Computed values

Compound, Symmetry, System, experiment, Functional, Cell volume per atom [Å3/atom]
Ti2NbTa2C5, C2/m, -, -, PBE, 10.8
Tl₂Te₅, I4/m, -, -, PET-OMat-S (machine-learned potential), 37.4
gamma-TiAl, P4/mmm, at 3 GPa, -, CHGNet 0.3.0 (machine-learned potential), 15.9
cuprite cuprous oxide, -, -, volume 12.96 Å³/atom (diffraction), PBEsol, 12.6
VW₃S₈, Imm2, -, -, GFN1-xTB (tight binding), 16.5
K₃Fe₂CoF₉, P4/mmm, -, -, PBE+U, 14.5
HfTi2N2O, I4mm, -3% biaxial strain in the (001) plane, -, LDA, 9.6
BiAs₃SeTe₅, Cm, -, -, LDA, 28.0